formula; symmetry; experiment; method; remark; maximum zone-center phonon frequency (no LO-TO splitting) [cm^-1]
Ca3(BO3)2; R-3c; -; r2SCAN; without LO-TO splitting; 1275
V2TiO4; Fd-3m, No. 227; -; r2SCAN+U; without LO-TO splitting; 696
Ga2Sr3O6; R-3, No. 148; -; HSE06; without LO-TO splitting; 805
spiroffite-type Co2Te3O8; -; highest zone-centre phonon 756 cm⁻¹ (powder, Raman in a diamond anvil cell); r2SCAN+U; without LO-TO splitting; 748
Ga3BN4; Cm, No. 8; -; r2SCANh; without LO-TO splitting; 838
MgGeAs2; I-42d; -; r2SCAN+rVV10; without LO-TO splitting; 297
W3Bi17O34; P1, No. 1; -; r2SCAN+U+rVV10; without LO-TO splitting; 874
AlSc3O6; R-3, No. 148; -; r2SCAN0; without LO-TO splitting; 732
Ruddlesden–Popper Zr2Ba3O7; -; -; r2SCAN0; without LO-TO splitting; 683
KClO4; F-43m; -; HSE06; without LO-TO splitting; 1144
Gd3YO6; Ia-3; -; r2SCAN; without LO-TO splitting; 571
V4Mn5O12; C2/c, No. 15; -; r2SCAN+U; without LO-TO splitting; 661
Y3CoO6; Cmc21; -; r2SCAN; without LO-TO splitting; 649
WSc6O12; R-3, No. 148; -; r2SCAN; without LO-TO splitting; 840
TiHf2O6; P42/mnm, No. 136; -; r2SCANh; without LO-TO splitting; 818
Li2Si2O5; Ccc2, No. 37; -; HSE06; without LO-TO splitting; 1180
AlAgTeS; Cc, No. 9; -; HSEsol; without LO-TO splitting; 432
pseudowollastonite-type BaGeO3; C2/c; -; r2SCANh; without LO-TO splitting; 884
chalcopyrite GaCuS2; -; highest zone-centre phonon 372 cm⁻¹ (chalcopyrite, Raman spectroscopy); HSEsol; without LO-TO splitting; 376
K2SeS2; Cmc21, No. 36; -; r2SCAN+rVV10; without LO-TO splitting; 375
SrCaLaBiO6; Pc; -; r2SCAN; without LO-TO splitting; 610
Ag2MnSiS4; I-4; -; r2SCAN; without LO-TO splitting; 492
AlZn2CuTe4; I-42m, No. 121; -; r2SCAN; without LO-TO splitting; 304
Sn3Ni3Li4Sb2O16; Cm, No. 8; -; r2SCAN+U; without LO-TO splitting; 758